Computed values

Compound	Symmetry	Case	Functional	Remark	Result	measured
Cu2AgCo	R3m	(11-20) face, film thickness 5.2 Å	PET-OMat-S (machine-learned potential)	-	surface energy σ 1.29 J m⁻²	-
ordered Cd0.25Zn0.75Te	Pmm2	-	DFT (PBEsol)	-	computed largest E_g near the Fermi energy 1.000 eV; computed occupied-unoccupied gap 1.000 eV	-
ZnIrSrO5	C2/c	-	r2SCAN meta-GGA	-	mean density of states in a window of roughly ±0.4 eV centred on E_F 0.216 states/eV per atom; DOS spin polarization near E_F 30.28 %; maximum local spin moment 1.272 μB	-
ZnBeS2	Cm	(11-20) face, film thickness 3.6 Å	WC	-	ionization potential 6.55 eV	-
RhMnCaP2	I-4m2	neutral rhodium vacancy (V_Rh), supercell size: 25 atoms	N12	-	mean density of states in a window of roughly ±0.4 eV centred on E_F 0.619 states/eV per atom	-
SnNiPdZr	F-43m	tantalum atom occupying a zirconium lattice site (Ta_Zr), 1 in every 8 substituted	HSE06 hybrid DFT	doubtful: it includes the strain energy of another functional's geometry	substitution energy 1.46 eV	-
stibnite Sb2S3	Pnma	-	HSE06+D3(BJ)	-	computed largest E_g near the Fermi energy 1.698 eV; computed occupied-unoccupied gap 1.698 eV	band gap = 1.7 eV (antimonite)
2H-gallium(II) sulfide	-	-	DFT-LDA	-	computed largest E_g near the Fermi energy 1.496 eV; computed occupied-unoccupied gap 1.496 eV	band gap = 2.59 eV (beta polytype, hexagonal, 77 K)